DFT results

In the lab, ZnMn2(PO4)2·H2O (P21/c) shows a volume of 10.78 Å³/atom (296 K, diffraction). ZnMn₂(PO₄)₂·H₂O in P2₁/c was studied in r2SCAN+U, where its cell volume per atom equals 10.8 Å3/atom.
Rb₂BaPu₃O₁₂ in P-1 was studied in r2SCAN+U, where its cell volume per atom equals 17.8 Å3/atom.